DFT results

In6Cd4O12Te (space group #217)
functional: r²SCAN
static relative permittivity: 9.2

CdZnBe2S4 (space group #6)
functional: r²SCAN
static relative permittivity: 8.5

MgZnO2 (space group #59)
functional: r²SCAN
remark: doubtful: two programs disagree under PBEsol
static relative permittivity: 15.5

CsRb3AuBr3 (space group Amm2)
functional: PBEsol
static relative permittivity: 5.8

HgCN2 (space group #166)
functional: LDA
remark: doubtful
static relative permittivity: 17.3

CdMgY2Cs2Se6 (space group #38)
functional: r²SCAN
static relative permittivity: 11.0

Zn4BeSeTe4 (space group #44), +1.5% biaxial strain in (100), no Poisson relaxation
functional: PBEsol
remark: doubtful
static relative permittivity: 11.2

Ca6ZrSe8 (space group Fm-3m)
functional: PBEsol
static relative permittivity: 13.8

Zr2Lu2O7 (space group #12)
functional: PBEsol
static relative permittivity: 11.5

chalcopyrite CuBSe2 (space group #122), +1.5% biaxial strain in (001), no Poisson relaxation
functional: PBEsol
static relative permittivity: 11.0

Al4NP2As (space group Pmm2)
functional: PBEsol
remark: doubtful
static relative permittivity: 12.8

Rb2AuCuSe2 (space group C2/m), +2% uniaxial strain along [001]
functional: r²SCAN
static relative permittivity: 7.4

Mg2Si2P3Sb (space group #5), in the unit cell of Mg2Si2P3As
functional: PBEsol
remark: doubtful
static relative permittivity: 12.7

Al7GaC2O8 (space group Cm)
functional: r²SCAN
static relative permittivity: 6.1

BaCu2O2 (space group I41/amd), +6.75% shear strain between [001] and [100]
functional: r²SCAN
static relative permittivity: 14.7

wolframite-type TaScO4 (space group #13)
functional: r2SCAN+D3(BJ)
static relative permittivity: 21.8

CsRb3Te4 (space group Pm)
functional: r²SCAN
static relative permittivity: 8.7

NaBGeO4 (space group I-4)
functional: PBEsol
static relative permittivity: 6.4

NiSrF6 (space group #148)
functional: PBEsol
static relative permittivity: 6.9

Cd3ZnBa2O6 (space group #5)
functional: r2SCAN+D3(BJ)-ATM
remark: doubtful
static relative permittivity: 37.6

MgCaSe2 (space group #63)
functional: PBEsol
static relative permittivity: 23.0

2H-AlAgO2, under uniaxial strain of +3% in the [0001] direction
functional: r²SCAN
static relative permittivity: 10.5

zinc-blende ZnS (space group F-43m), -1% uniaxial strain along [001]
functional: PBEsol
static relative permittivity: 8.9
observed: unstrained ZnS (F-43m): static permittivity = 8.9 (300 K, oscillator fit to infrared reflectivity)

Al2GaN3 (space group #9)
functional: r²SCAN
static relative permittivity: 8.6

NbBiBa2O6 (space group #12)
functional: PBEsol
remark: doubtful: two programs disagree under PBEsol
static relative permittivity: 142.2

LaBa2SbO6 (space group #225)
functional: PBEsol
static relative permittivity: 53.0
observed: LaBa2SbO6 (R-3): static permittivity = 15.8 (polycrystal, resonant modes of a filled microwave cavity)

Sb2O5 (space group #43), -2% (001) biaxial strain
functional: r²SCAN
static relative permittivity: 8.7
observed: Sb2O5 (phase not stated): static permittivity = 20 (anodic passive film on the metal)

Bi2SO6 (space group #68)
functional: r²SCAN
static relative permittivity: 65.8

tetragonal scheelite VBiO4 (space group #88)
functional: r²SCAN
remark: doubtful: two programs disagree under PBEsol
static relative permittivity: 74.6
observed: VBiO4 (C2/c): static permittivity = 68 (polycrystal, microwave measurement at 5 GHz)

PdRb2SSe (space group #44)
functional: PBEsol
static relative permittivity: 9.7

Mg3RbCsSiAs4 (space group #3), +3% shear, axes [010] and [100]
functional: r²SCAN
static relative permittivity: 11.9

Al2Ga3InN6 (space group #156)
functional: PBEsol
remark: doubtful
static relative permittivity: 10.5